DFT results

Q: What does r²SCAN give for Y2Co3Al9 in Cmcm?
A: The energy of formation is -0.53 eV/atom.

Task: estimate the r²SCAN result for CaMnSb2 in P4/nmm, No. 129.
Answer: energy of formation -0.69 eV/atom

Q: What does r²SCAN give for LuFe2 in P63/mmc, No. 194?
A: The energy of formation is -0.04 eV/atom.

Task: estimate the r²SCAN result for ScZr3N4 in Pm-3m.
Answer: energy of formation -2.02 eV/atom

Task: estimate the HSE06 result for Er3GaS6 in Cmc21, No. 36.
Answer: energy of formation -1.94 eV/atom

Q: What does r2SCAN+rVV10 give for MgGaAlS4 in I-4?
A: The energy of formation is -1.23 eV/atom.

Q: What does r2SCAN+U give for ilmenite-type CuVO3 in R-3, No. 148?
A: The energy of formation is -1.80 eV/atom.

Task: estimate the r²SCAN result for Zr2Al3C4 in P63/mmc.
Answer: energy of formation -0.61 eV/atom

Q: What does r²SCAN give for Mn2Pd3 in Cmmm, No. 65?
A: The energy of formation is -0.48 eV/atom.

Q: What does HSE06 give for CrTi2O5 in C2/c, No. 15?
A: The energy of formation is -2.91 eV/atom.

Task: estimate the r²SCAN result for Y3CdN in Imma.
Answer: energy of formation -1.01 eV/atom

Q: What does r²SCAN give for CrB-type HfNi?
A: The energy of formation is -0.50 eV/atom.
Experimentally, HfNi (Cmcm) has a formation enthalpy of -96.6 kJ/mol (298 K, direct synthesis calorimetry).

Q: What does r²SCAN give for chalcopyrite BeGeP2?
A: The energy of formation is -0.34 eV/atom.

Task: estimate the r²SCAN result for Sc2NbNi9 in P63/mmc, No. 194.
Answer: energy of formation -0.36 eV/atom

Q: What does r2SCAN+U give for AlTi2O5 in Cmc21, No. 36?
A: The energy of formation is -3.26 eV/atom.

Q: What does r²SCAN give for half-Heusler ScAuSn in F-43m?
A: The energy of formation is -0.85 eV/atom.

Task: estimate the r²SCAN result for TbTiSi in P4/nmm, No. 129.
Answer: energy of formation -0.73 eV/atom

Task: estimate the r²SCAN result for perovskite NdNiO3 in Pnma, No. 62.
Answer: energy of formation -2.45 eV/atom

Task: estimate the r²SCAN result for LiSrAs in Pnma, No. 62.
Answer: energy of formation -1.21 eV/atom

Task: estimate the r2SCAN+U result for NdMg2FeO6 in Pc, No. 7.
Answer: energy of formation -2.51 eV/atom

Q: What does r²SCAN give for Ti3Ir3Al2 in R3m?
A: The energy of formation is -0.96 eV/atom.

Q: What does rev-vdW-DF2 give for SiICl2 in C2/m, No. 12?
A: The energy of formation is -0.92 eV/atom.

Task: estimate the r²SCAN result for Mn2FeSbO6 in Pc, No. 7.
Answer: energy of formation -1.74 eV/atom

Task: estimate the r2SCAN+rVV10 result for Ba2GeSe in Cmcm, No. 63.
Answer: energy of formation -1.53 eV/atom